Computed values

crystal; symmetry; system; functional; volume [Å³ per atom]; observed
GaIn2; P-62m; -; r²SCAN; 23.8; -
InAlN2; P3m1; -; r²SCAN; 12.9; -
InCsCl4; P42/nmc; external pressure of 8 GPa; PBEsol; 27.0; -
SnO2; P213; -; CHGNet 0.3.0 (machine-learned potential); 20.7; SnO2 (P42/mnm): volume 11.92 Å³/atom (diffraction)